First-principles data

LDA predicts that Heusler MnCo2Si (Fm-3m) has a volume of 10.4 Å³/atom. Experiment gives it a volume of 11.09 Å³/atom (diffraction).

MS2 predicts that CrB-type YSi (Cmcm) (-1.2% biaxial strain in the (100) plane) has an electronic DOS in a window of about ±0.2 eV centered on the Fermi energy of 0.487 states/eV per atom and an average Fermi velocity of 4.665 10⁵ m/s.

PBE predicts that cubic perovskite CsCdF3 (+3.6% [001] uniaxial strain, lateral dimensions fixed) (remark: doubtful) has a hole conductivity effective mass (directional harmonic mean) of 1.134 m₀.

r2SCAN predicts that stishovite (SiO2) (P42/mnm) (+1.2% [110] uniaxial strain) has an elastic strain energy of 2.003 meV/atom and a uniaxial stress (+ tensile, − compressive) of 6.748 GPa.

PET-OMat-S (machine-learned potential) gives Cs2LiSbCl6 (P4/mmm) a bulk elastic modulus of 15 GPa.

WC predicts that Pb3Ge3STe5 (Pmmm) (remark: doubtful: it includes the strain energy of another functional's geometry) has an enthalpy of formation of -0.18 eV per atom.

PBE predicts that Fe4Ni intermetallic (R-3m) (remark: doubtful) has an electronic DOS in a window of about ±0.2 eV centered on the Fermi energy of 1.033 states/eV per atom and a spin polarisation of the electronic states near the Fermi level of -58.47 %.

PBEsol gives zirconium niobium silicide (ZrNbSi2) (Pmc21) a crystallographic density Dx of 6.179 g/cm3, a mean nearest-neighbour distance of 2.535 Å, a unit-cell parameter a of 3.738 Å, a cell length b of 5.148 Å, a unit-cell edge length c of 6.711 Å and an average Nb-site bond length (7 nearest neighbors) of 2.700 Å.

PBEsol gives Co9Cu5 (P3m1) (-1.6% biaxial strain in the (0001) plane) a strain along the (0001) plane normal of 1.033 %.

SCAN predicts that RuSi (P63/mmc) (started as NiAs type) has a volume of 13.9 Å³/atom.

PBE+D3(BJ) gives rhenium tungsten selenide (ReWSe4) (P-6m2) a magnetic moment per atom of 0.06 μB/atom.

PET-OMat-S (machine-learned potential) gives tantalum aluminum arsenide (TaAlAs) (C2) an arithmetic mean of the Voigt and Reuss shear moduli of 76.13 GPa and a polycrystalline Young's modulus (Hill) of 192.8 GPa.

PBE0 predicts that CuAu-ordered In0.5Ga0.5P has a calculated band-gap energy of 2.15 eV. In the lab, In0.5Ga0.5P (alloy, F-43m) shows a band gap of 1.92 eV (298 K, totally disordered alloy, near 1:1 Ga:In).

PET-OMat-S (machine-learned potential) predicts that LiAuCuAl intermetallic (F-43m) has a volume of 14.1 Å³/atom.

LDA predicts that LiGaNCl (R3m) (remark: doubtful) has a hole conductivity effective mass (directional harmonic mean) of 0.911 m₀.

PBEsol predicts that NbNiAl2 (I-4m2) has an electronic DOS in a window of about ±0.2 eV centered on the Fermi energy of 0.854 states/eV per atom, an average Fermi velocity of 2.904 10⁵ m/s, an arithmetic mean of the Voigt and Reuss shear moduli of 48.79 GPa, a polycrystalline Young's modulus (Hill) of 132.2 GPa, a C11 of 192.0 GPa and a C12 of 160.9 GPa.

PBE+D3(BJ) gives ordered MoSe1.5Te0.5 (P3m1) (biaxially strained by +1.6% in the (0001) plane) a calculated smallest direct gap of 0.951 eV. Measurements on MoSe1.5Te0.5 (alloy, P63/mmc) find an optical gap of 1.42 eV (1 layer, photoluminescence peak).

LDA predicts that zirconium tin telluride (ZrSn3Te8) (R-3m) has a volume of 30.9 Å³/atom.

PBEsol gives bcc Fe an electronic DOS in a window of about ±0.2 eV centered on the Fermi energy of 0.928 states/eV per atom, an average Fermi velocity of 4.068 10⁵ m/s, a spin polarisation of the electronic states near the Fermi level of 47.64 %, an arithmetic mean of the Voigt and Reuss shear moduli of 99.84 GPa, a polycrystalline Young's modulus (Hill) of 260.5 GPa and a C11 of 320.6 GPa. When Fe (Im-3m) is measured, the shear modulus is 82 GPa (polycrystal, electrolytic), the Young's modulus is 197 GPa (bcc) and the C11 is 230 GPa (bcc).

r2SCAN gives FePO4 (Cmcm) (remark: not the ground state) a largest atomic spin magnetic moment of 4.187 Bohr magnetons. In experiments on FePO4 (Pnma), the ordered moment is 4.15 μB (for Fe, at 2 K, by neutron diffraction, on a powder).

PBEsol predicts that Sc4LiPb (P-6m2) has an electronic DOS in a window of about ±0.2 eV centered on the Fermi energy of 1.547 states/eV per atom.

PBE gives indium gallium aluminum nitride (InGa3Al2N6) (P-4m2) (biaxially strained by -1.5% in the (001) plane) a strain along the (001) plane normal of 1.612 %.

PBEsol gives ordered Zr0.5Ti0.5O2 (P21) (remark: doubtful) a me* of 1.91 m₀.

PBEsol gives RuIrCo intermetallic (P3m1) (-1% [11-20] uniaxial strain) a magnetic moment per atom of 0.00 μB/atom.

PBE gives BaNi2GeSn (I4mm) an enthalpy of formation of -0.41 eV per atom.

PBEsol predicts that an ultrathin sheet of BAs has an ionization energy of 4.97 eV.

PBEsol predicts that ordered Sn0.5Si0.5O2 (F-43m) has a unit-cell parameter a of 8.131 Å, a crystallographic density Dx of 2.605 g/cm3 and a mean nearest-neighbour distance of 1.661 Å.

PET-OMAD-S (machine-learned potential) gives Hf2ZrBC2 (P3m1) a wavenumber of the lowest-lying optical phonon at the Brillouin zone centre (negative if imaginary) of 118.6 cm^-1.

LDA gives Co4BC (I422) (moments aligned ferromagnetically) an electronic DOS in a window of about ±0.2 eV centered on the Fermi energy of 1.188 states/eV per atom, a spin polarisation of the electronic states near the Fermi level of -44.15 % and a largest atomic spin magnetic moment of 0.674 Bohr magnetons.

PBE predicts that hafnium manganese silicide (HfMn6Si6) (P6/mmm) has a unit-cell parameter a of 4.963 Å and a unit-cell edge length c of 7.837 Å.

PBE gives ordered Cd0.5Hg0.5Te (P-6m2) (at 1 gigapascals) a volume of 34.5 Å³/atom.

PET-MAD-S 1.6 (machine-learned potential) gives Cd3HgS3Se (P3m1) an enthalpy of formation of -0.66 eV per atom.